DFT results

We ran B3LYP on Ca$_3$SeC$_3$ (P$\bar{6}$m2) (-2.25% [0001] uniaxial strain) and found that its volume per atom is 19 A^3/atom. We ran LDA on SrClBr (R-3m) (-0.5% biaxial strain in the (11-20) plane) and found that its volume per atom is 29 A^3/atom. We ran HSE06 on Si13C (I-4m2) and found that its volume per atom is 18 A^3/atom. When HgMg$_3$Te$_4$ (P$\bar{4}$3m) (-1.5% [001] uniaxial strain) is calculated with AM05, the volume per atom is 34 A^3/atom. We ran PBEsol on ZnRh$_3$ (Pm$\bar{3}$m) and found that its volume per atom is 13 A^3/atom. When PIN (Fm$\bar{3}$m) is calculated with HSE06, the volume per atom is 14 A^3/atom. When Cu$_4$Ti$_3$ (I4/mmm) (+1% [001] uniaxial strain) is calculated with PBEsol, the volume per atom is 13 A^3/atom. When unstrained Cu4Ti3 (I4/mmm) is measured, the volume is 13.86 Å³/atom (diffraction). We ran BLYP on Mo$_2$HfN (Cmmm) and found that its volume per atom is 15 A^3/atom. When Ge$_2$Sn$_3$ (R3m) is calculated with LDA, the volume per atom is 28 A^3/atom. When Zn$_3$Hg$_4$Se$_2$Te$_5$ (R3m) (biaxial ε$_∥$ = +2.4%, (11$\bar{2}$0) plane) is calculated with r2SCAN, the volume per atom is 32 A^3/atom. We ran BEEF-vdW on Al$_4$O$_4$I$_3$Br (Cm) and found that its volume per atom is 20 A^3/atom. We ran PET-MAD-S 1.6 (machine-learned potential) on MgRu$_2$V (Fm$\bar{3}$m) (P = 10 GPa) and found that its volume per atom is 13 A^3/atom.